rock-salt NaF [Fm-3m, cubic]; DFT-PBE; atomic volume: 13.1 Å^3/atom [measured: volume = 12.44 Å³/atom (303 K, diffraction)]